Simulation summary

ZrO2 (P4_2/nmc) (at 4 gigapascals) was studied in GGA-PBE, where its static dielectric constant equals 58.3. In experiments on ZrO2 (tetragonal, P42/nmc) at ambient pressure, the static permittivity is 26 (ceramic, 298 K, at 100 kHz).
Within GGA-PBE, an atomically thin sheet of MoTe2 (+6% uniaxial strain along the shortest lattice vector) (remark: doubtful) is found to have a density of states within about 0.2 eV of the Fermi level of 0.143 states/eV per atom.
MoCrS6 (Fm-3m) was studied in PET-OMat-S (machine-learned potential) (remark: without LO-TO splitting), where its highest zone-center phonon frequency equals 457 cm⁻¹.
B2 RhAl (Pm-3m) (at 5 GPa) was studied in DFT-LDA, where its density of states within about 0.2 eV of the Fermi level equals 0.258 states/eV per atom and its mean Fermi velocity equals 5.820 10⁵ m/s.
Within r2SCAN+D3(BJ), Bi4SeS (P-3m1) is found to have a formation energy of -0.19 eV per atom.
Cr3Re7 (P3m1) was studied in r²SCAN, where its density equals 17.44 g/cm³, its mean distance to the nearest neighbour equals 2.596 Å, its lattice constant a equals 2.739 Å, its lattice constant c equals 21.38 Å and its mean distance from the Cr site to its 12 nearest neighbours equals 2.635 Å.
Within LAK, fcc W (remark: doubtful: the cell is unstable against strain in DFT) is found to have an elastic constant C11 of -79.15 GPa, an elastic constant C12 of 474.4 GPa and an elastic constant C44 of -303.7 GPa.
AuCu3-type YSn3 (Pm-3m) was studied in GGA-PBEsol, where its lattice constant a equals 4.649 Å, its density equals 7.357 g/cm³ and its mean distance to the nearest neighbour equals 3.287 Å. When it is measured, a = 4.667 Å (experimental value quoted from Kawashima et al.).
Within GGA-PBEsol, In3Ga2AlN6 (P3m1) (uniaxial [0001] strain of +1%, laterally clamped) is found to have a mean distance to the nearest neighbour of 2.012 Å, a shortest distance from N to its first shell of neighbours of 1.893 Å and a longest distance from N to its first shell of neighbours of 2.183 Å.
CaFeF4 (I4/mcm) was studied in rSCAN, where its largest spin moment on one atom equals 3.706 μB.
An atomically thin sheet of BSb (in-plane strain: +1%, biaxial) was studied in r²SCAN, where its lowest optical phonon at the zone centre (negative if imaginary) equals 115.8 cm⁻¹.
Within GGA-PBE, TiSi4C5 (R3m) (biaxially strained by +2.4% in the (11-20) plane) is found to have a lattice constant c of 39.88 Å, a density of 3.193 g/cm³, a mean distance to the nearest neighbour of 1.929 Å, a shortest distance from Ti to its first shell of neighbours of 2.009 Å, a longest distance from Ti to its first shell of neighbours of 2.131 Å and a strain normal to the (11-20) plane of -0.848 %.
Within GGA-PBE, CdZn7Te8 (R3m) (biaxially strained by -1% in the (0001) plane) is found to have a hole mass (harmonic mean over directions) of 0.294 m_e, an energy relative to the unstrained cell of 1.761 meV/atom and a mean in-plane stress, positive in tension of -0.894 GPa.
Ta2NbW3 (Cmmm) was studied in PET-OMAD-S (machine-learned potential), where its lowest optical phonon at the zone centre (negative if imaginary) equals 50.19 cm⁻¹.
Within RPBE, ZnAl2ZrN4 (Pm) (at 9 gigapascals) is found to have a mean electron effective mass of 0.38 electron masses.
GeSi2N4 (Imma) was studied in GGA-PBE, where its lattice constant a equals 5.623 Å, its lattice constant b equals 5.643 Å, its lattice constant c equals 7.967 Å, its density equals 4.856 g/cm³, its mean distance to the nearest neighbour equals 1.838 Å and its shortest distance from Si to its first shell of neighbours equals 1.788 Å.
Within GGA-PBEsol, cubic CsSnCl3 (Pm-3m) is found to have a volume of 33.7 Å³ per atom. Experimentally, it has a volume of 33.35 Å³/atom (diffraction).
Within GGA-PBEsol, W5Ge3 (P6_3/mcm) is found to have a volume of 15.1 Å³ per atom.
InS (R3m) was studied in PBE+D3(BJ), where its density equals 4.657 g/cm³, its mean distance to the nearest neighbour equals 2.533 Å, its lattice constant a equals 3.880 Å, its lattice constant c equals 24.10 Å and its mean distance from the S site to its 3 nearest neighbours equals 2.533 Å. Experiment gives InS (Pnnm) a density of 5.18 g/cm³.
An atomically thin sheet of WZrS3Se was studied in HSE, where its calculated band gap equals 0.00 eV.
BaSi (Cmcm) (at 1.5 gigapascals) was studied in SevenNet-l3i5 (machine-learned potential), where its volume equals 30.4 Å³ per atom. In the lab, BaSi (Cmcm) at ambient pressure shows a volume of 30.97 Å³/atom (diffraction).
Pb3ZnS4 (R-3m) (at 2 gigapascals) was studied in PBE+D3(BJ), where its volume equals 22.7 Å³ per atom.
Within GGA-PBE, YAl4N5 (R-3m) is found to have a calculated smallest direct gap of 1.294 eV.
AsGa3N4 (P3m1) was studied in GGA-PBE, where its formation energy equals 0.03 eV per atom.
Mg3Zn5O8 (P3m1) (+2% strain applied along the [1-100] axis) was studied in GGA-PBE, where its mean electron effective mass equals 0.25 electron masses.
Sc4AlN5 (C2/m) (biaxially strained by +3% in the (010) plane) was studied in GGA-PBE, where its calculated smallest direct gap equals 1.081 eV.
Li2InPb (Fm-3m) was studied in r²SCAN (remark: doubtful), where its density of states within about 0.2 eV of the Fermi level equals 0.297 states/eV per atom and its mean Fermi velocity equals 12.37 10⁵ m/s.
Sn3Ge7 (R3m) was studied in GGA-PBEsol, where its lattice constant a equals 4.204 Å, its lattice constant c equals 51.53 Å, its density equals 5.461 g/cm³ and its mean distance to the nearest neighbour equals 2.532 Å.
ZnIn5 (R32) (biaxially strained by -0.5% in the (0001) plane) was studied in GGA-PBEsol, where its density of states within about 0.2 eV of the Fermi level equals 0.443 states/eV per atom and its mean in-plane stress, positive in tension equals -0.389 GPa.
Within DFT-LDA, cubic AgTaO3 (biaxially strained by -2% in the (001) plane) is found to have an energy relative to the unstrained cell of 17.75 meV/atom and a mean in-plane stress, positive in tension of -12.56 GPa.
Within GGA-PBE, Li (Fm-3m) (+3% biaxial strain in the (111) plane) is found to have a volume of 21.8 Å³ per atom. Experimentally, unstrained Li (Fm-3m) has a volume of 21.35 Å³/atom (diffraction).
AlTaO4 (C2/c) was studied in GGA-PBEsol, where its formation energy equals -2.99 eV per atom.